ordered Cd0.5Hg0.5S0.5Te0.5 (No. 156) / SevenNet-l3i5 (machine-learned potential) / mean atomic volume: 31.5 Å³ per atom
AgTaNbMo3 (No. 35) / PET-OMat-S (machine-learned potential) / mean atomic volume: 16.8 Å³ per atom
Ca2ScVO6 (No. 87), +1% (001) biaxial strain / DFT-PBE / mean atomic volume: 11.9 Å³ per atom
CSiGe2 (No. 160) / SevenNet-0 (machine-learned potential) / mean atomic volume: 16.2 Å³ per atom
WNb2 (No. 164), +1% (0001) biaxial strain / DFT-PBEsol / mean atomic volume: 16.8 Å³ per atom
GeCSi6 (No. 6), -4.5% (001) biaxial strain / SevenNet-l3i5 (machine-learned potential) / mean atomic volume: 17.2 Å³ per atom
AgSbSn2O6 (No. 146) / optB88-vdW (remark: doubtful: it relaxed to a cell whose proportions differ from the given one's by over 8%) / mean atomic volume: 14.4 Å³ per atom
Fe3Al (Fm-3m) / DFT (LDA) / mean atomic volume: 10.9 Å³ per atom
Ni4SiGe3 (Pm), +1% uniaxial strain along [100] / DFT-PBE / mean atomic volume: 13.4 Å³ per atom
HfZrCN (P3m1) / PET-OMat-S (machine-learned potential) / mean atomic volume: 12.4 Å³ per atom
InN (F-43m) / MACE-MPA-0 (machine-learned potential) / mean atomic volume: 16.2 Å³ per atom [lab value: InN (P63mc): volume = 15.39 Å³/atom (diffraction)]
Sn4S7Se (Cm), -2% uniaxial strain along [001] / PET-OMat-S+D3(BJ) (machine-learned potential) / mean atomic volume: 23.0 Å³ per atom
ordered Cd0.5Hg0.5S (No. 156) / Stillinger-Weber (force field) / mean atomic volume: 25.0 Å³ per atom
Sc2ZrNbAg4 (No. 25) / DFT-PBEsol / mean atomic volume: 18.4 Å³ per atom
WTi3O8 (No. 8), -2.4% (001) biaxial strain / DFT (LDA) (remark: doubtful: the cell's symmetry or starting geometry may have kept it from a lower structure) / mean atomic volume: 10.9 Å³ per atom
antifluorite Na2O / DFT-PBE / mean atomic volume: 14.7 Å³ per atom [lab value: volume = 14.25 Å³/atom (diffraction)]
Mg3O2Se (No. 164) / DFT-PBEsol / mean atomic volume: 12.7 Å³ per atom
ordered WSe1.75Te0.25 (No. 156), -1% (0001) biaxial strain / GFN1-xTB (tight binding) / mean atomic volume: 18.5 Å³ per atom
CoPdSi2 (No. 123) / DFT-PBEsol / mean atomic volume: 12.2 Å³ per atom
ordered In0.5Ga0.5P (No. 156), +1.6% (0001) biaxial strain / PBE+D3 / mean atomic volume: 23.9 Å³ per atom
MnTe (P63/mmc) / PET-OMat-S (machine-learned potential) (remark: doubtful: it relaxed to a cell whose proportions differ from the given one's by over 8%) / mean atomic volume: 23.2 Å³ per atom [lab value: volume = 25.25 Å³/atom (diffraction)]
ordered Sn0.75Si0.25SSe (No. 164) / PET-OMAD-S+D3(BJ) (machine-learned potential) / mean atomic volume: 21.1 Å³ per atom
gamma-GaSe (R3m), +1% biaxial strain in the (0001) plane / optB88-vdW / mean atomic volume: 26.5 Å³ per atom [lab value: unstrained GaSe (P63/mmc): volume = 24.24 Å³/atom (diffraction)]
PdAu (No. 166) / DFT-PBEsol / mean atomic volume: 15.7 Å³ per atom